Task: estimate the hybrid DFT (HSE06) result for Föppl-structure LiO.
Answer: calculated band gap 4.45 eV
Experiment gives it an optical gap of 3.0 eV (powder, 295 K, UV/Vis diffuse reflectance).

Task: estimate the DFT (LDA) result for the (100) surface plane of Y-Ir-Zn compound YIrZn (Cmcm) (film 4.1 angstroms in thickness).
Answer: calculated band gap 0.00 eV

Q: What does WC give for the (11$\bar{2}$0) surface plane of Co-Al compound Co$_3$Al$_4$ (R3m) (film 4.1 angstroms in thickness)?
A: The calculated band gap is 0.00 eV.

Task: estimate the DFT (LDA) result for the (110) surface plane of Mn-Ru-Sn compound Mn$_2$RuSn (F$\bar{4}$3m) (film 4.3 angstroms in thickness).
Answer: calculated band gap 0.00 eV

Task: estimate the mBEEF result for a nanosheet of ordered ZrS$_{0.5}$Se$_{1.5}$ (Pmn2$_1$) (number of layers: 1).
Answer: calculated band gap 0.98 eV

Task: estimate the hybrid DFT (HSE06) result for the (100) surface plane of Li$_2$SrAsH (Cmcm) (film 8.4 angstroms in thickness).
Answer: calculated band gap 2.07 eV

Q: What does hybrid DFT (HSE06) give for the barium gold oxide BaAuO$_2$ (P6$_3$/mmc) (remark: doubtful: a missing or small moment may come from starting with too little spin, or none)?
A: The calculated band gap is 0.00 eV.

Task: estimate the BEEF-vdW result for the (110) surface plane of Ti-W compound TiW (Cmme) (film 7.7 angstroms in thickness).
Answer: calculated band gap 0.00 eV

Task: estimate the r2SCAN+D3(BJ) result for the Y-Sc-Zr-Cu compound YScZr$_6$Cu$_4$ (I4mm).
Answer: calculated band gap 0.00 eV

Task: estimate the hybrid DFT (HSE06) result for the (100) surface plane of hafnium tantalum niobium oxide Hf$_2$TaNbO$_8$ (Cmm2) (film 10.2 angstroms in thickness).
Answer: calculated band gap 0.00 eV

Q: What does M06-SX give for AlIn$_3$NPAs$_2$ (Pmm2)?
A: The calculated band gap is 0.19 eV.

Task: estimate the DFT (r2SCAN) result for the (010) surface of YbBr2 (Pnnm) (13.5 Å film) (remark: 4f levels left out).
Answer: calculated band gap 5.17 eV

Q: What does DFT-PBEsol give for the (100) surface plane of barium manganese ruthenium phosphide BaMnRuP$_2$ (I$\bar{4}$m2) (film 7.8 angstroms in thickness)?
A: The calculated band gap is 0.00 eV.

Task: estimate the DFT (r2SCAN) result for the scandium niobium oxide ScNbO$_4$ (C2/c).
Answer: calculated band gap 3.80 eV
In the lab, ScNbO4 (monoclinic wolframite-type, P2/c) shows a band gap of 4.8 eV (powder, UV-vis diffuse reflectance).

Q: What does r2SCAN+SOC give for the (100) surface plane of Zr-Ga-Al compound ZrGa$_2$Al (I$\bar{4}$m2) (film 5.8 angstroms in thickness)?
A: The calculated band gap is 0.00 eV.

Q: What does DFT (LDA) give for a (100) slab of yttrium hafnium antimonide YHfSb (thickness ≈ 8 Å, indices referred to the ordered cell, Lu substituted for the outermost Y)?
A: The calculated band gap is 0.00 eV.

Task: estimate the DFT-PBEsol result for the copper aluminum gallium bromide Cu$_2$AlGaBr$_8$ (C2).
Answer: calculated band gap 1.89 eV

Q: What does DFT-PBEsol give for Sc$_{10}$Bi$_3$Sb$_5$Te$_2$ (Amm2)?
A: The calculated band gap is 0.00 eV.

Q: What does sX-LDA give for the (010) surface of GaAl2B2N5 (Imm2) (7.1 Å film)?
A: The calculated band gap is 2.44 eV.

Task: estimate the hybrid DFT (HSE06) result for a (010) slab of W-Pt compound WPt$_2$ (~8 Å thick, outermost Pt replaced by Pd).
Answer: calculated band gap 0.00 eV

Q: What does DFT-PBEsol give for the Au-In-Sn compound Au$_3$In$_4$Sn$_2$ (I$\bar{4}$m2)?
A: The calculated band gap is 0.00 eV.

Q: What does hybrid DFT (HSE06) give for Ba3BiAsS8 (P3m1)?
A: The calculated band gap is 1.46 eV.

Q: What does rVV10 give for a nanosheet of PH$_4$Br (P4/nmm) (2 layers thick)?
A: The calculated band gap is 3.43 eV.

Q: What does PBEsol+D3(BJ) give for Cs2Rb2Cd4Sb3As (I4mm)?
A: The calculated band gap is 0.00 eV.